DFT results

| compound | symmetry | case | experiment | method | result |
|---|---|---|---|---|---|
| BiAlO4 | P3_121, #152 | - | - | HSE06@PBE | calculated smallest valence-to-conduction band gap at the same k-point 2.884 eV |
| VS2 | - | atomically thin sheet, +1.5% uniaxial strain along the shortest lattice vector, other dimensions fixed | - | DFT-PBE | maximum local spin moment 0.947 μ_B; E_strain 1.971 meV/atom; 2D uniaxial stress σ (positive in tension) 1.462 N/m |
| Zr3HfN4 | C2/m, #12 | under uniaxial strain of +1.6% in the [010] direction | - | rev-vdW-DF2 | density of states within about 0.2 eV of the Fermi energy 0.315 states/eV per atom |
| HfSiC2 | P6_3mc, #186 | under uniaxial strain of -1.5% in the [11-20] direction | - | DFT-PBEsol | V/N 12.9 Å^3/atom |
| Ge | - | - | volume 22.63 Å³/atom (diffraction) | Tersoff (force field) | V/N 22.6 Å^3/atom |
| GaSe | - | sheet | - | DFT-PBEsol | frequency of the lowest Γ-point optical mode (negative values denote imaginary frequencies) 49.30 cm-1 |
| InAl4P3As2 | R3m | +1.6% biaxial strain in the (0001) plane | - | DFT-PBE | electron effective mass m* 0.36 mₑ |
| GaAs | - | -0.8% biaxial strain parallel to (001) | - | PET-OMat-S (machine-learned potential) | E_strain 1.053 meV/atom; half-trace of the in-plane stress tensor (compression negative) -0.862 GPa |
| SnReS4 | P-6m2 | - | - | r2SCAN+rVV10 | density of states within about 0.2 eV of the Fermi energy 0.348 states/eV per atom |
| Sn4TeS3Se4 | P3m1, #156 | - | - | DFT-PBEsol | ΔE_f -0.34 eV per atom |
| WSnO5 | Pm, #6 | under 5 GPa pressure | - | DFT-PBEsol | V/N 12.9 Å^3/atom |
| rhombohedral WS2 | - | -1.5% biaxial strain parallel to (0001) | unstrained WS2 (R3m): volume 17.74 Å³/atom (diffraction) | PBEsol+D3(BJ) | V/N 16.1 Å^3/atom |